DFT results

| crystal | space group | case | theory | remark | atomic volume [Å3/atom] | experiment |
|---|---|---|---|---|---|---|
| chalcopyrite copper aluminum disulfide | - | - | PBEsol, at 300 K with vibrations, on the crystal relaxed again in that | - | 18.2 | volume = 18.38 Å³/atom (diffraction) |
| gamma-tin nitride | - | - | optB86b-vdW | - | 13.4 | - |
| samarium scandate | Pnma, no. 62 | - | LAK | - | 13.0 | volume = 12.70 Å³/atom (diffraction) |
| geikielite (MgTiO3) | R-3 | on the r2SCAN structure | AFQMC | in a supercell of 10 atoms, carried to the infinite crystal by the RPA | 10.2 | volume = 10.26 Å³/atom (diffraction) |
| Li2In2GeS6 | Cc | - | HSEsol | - | 22.2 | volume = 22.29 Å³/atom (296 K, diffraction) |
| rutile chromium dioxide | - | - | revPBE+D3 | - | 9.5 | volume = 9.50 Å³/atom (diffraction) |
| B19 TiPd | Pmma | - | AM05 | - | 15.1 | TiPd (Pm-3m): volume = 16.08 Å³/atom (diffraction) |
| hexagonal YAlO3 | P63/mmc | - | r²SCAN+D3 | - | 11.7 | volume = 12.34 Å³/atom (diffraction) |
| β-sodium disulfide | - | - | r²SCAN-L | - | 21.6 | Na2S2 (R-3m): volume = 26.23 Å³/atom (diffraction) |
| dioptase (CuSiO₃·H₂O) | - | - | MS2 | - | 10.0 | volume = 9.92 Å³/atom (diffraction) |
| Bi4GeTe7 | P-3m1 | - | r²SCAN | - | 34.8 | - |
| α-lanthanum dicarbide | - | - | PBE+D3 | - | 16.7 | volume = 16.95 Å³/atom (diffraction) |
| cesium tin iodide | Pnma, no. 62 | - | r²SCAN0 | it relaxed far from the starting structure | 46.9 | volume = 43.59 Å³/atom (300 K, diffraction) |
| marcasite-type RuP2 | Pnnm | - | r²SCANh | - | 14.4 | volume = 14.42 Å³/atom (diffraction) |
| MgAgAs-type ErPdSb | - | - | rVV10 | - | 24.1 | - |
| ZnCr2Se4 | Fd-3m | - | r²SCAN+D3 | D3 may have made this false | 20.5 | - |
| cubic gallium nitride | - | - | BEEF-vdW | - | 11.9 | GaN (P63mc): volume = 11.52 Å³/atom (diffraction) |
| hexagonal lanthanum bromide | P6₃/m, no. 176 | - | vdW-DF3-opt2 | - | 30.5 | volume = 30.98 Å³/atom (diffraction) |
| β-cadmium diphosphide | - | - | PBE+D3 | - | 22.9 | volume = 23.04 Å³/atom (diffraction) |
| rock-salt HfN | Fm-3m | - | r²SCAN | - | 11.5 | volume = 11.53 Å³/atom (diffraction) |
| cryolite (sodium hexafluoroaluminate) | - | - | DFT-LDA | - | 10.9 | volume = 11.79 Å³/atom (295 K, diffraction) |
| Heusler Rh₂CuSn | - | - | rev-vdW-DF2 | - | 14.7 | volume = 14.51 Å³/atom (diffraction) |
| ZrSeS | P3m1, no. 156 | - | GGA-PBE | - | 27.8 | - |
| SmPd₂Al₃ | P6/mmm, no. 191 | - | r²SCANh | - | 17.7 | volume = 17.76 Å³/atom (diffraction) |
| Y₅Pb₃ | P6₃/mcm, no. 193 | - | r²SCAN+D4 | - | 29.2 | - |
| RuB2-type osmium diboride | - | - | HSE | - | 9.0 | volume = 9.14 Å³/atom (diffraction) |
| spinel cadmium chromium sulfide | - | - | BEEF-vdW | - | 20.0 | volume = 19.05 Å³/atom (diffraction) |
| low-temperature germanium disulfide | Fdd2, no. 43 | - | HSE06+D3 | - | 24.5 | volume = 24.82 Å³/atom (diffraction) |
| Cs2Sb | Pnma | - | vdW-DF-cx | - | 46.1 | volume = 46.27 Å³/atom (diffraction) |
| palladium(II) selenide | P4₂/mbc, no. 135 | - | RPBE | - | 21.1 | volume = 19.50 Å³/atom (153 K, diffraction) |
| Ni₂TaAl | Fm3̄m, no. 225 | - | r²SCAN | - | 13.1 | - |
| chiolite Na₅Al₃F₁₄ | - | - | MS2 | - | 11.5 | volume = 11.63 Å³/atom (diffraction) |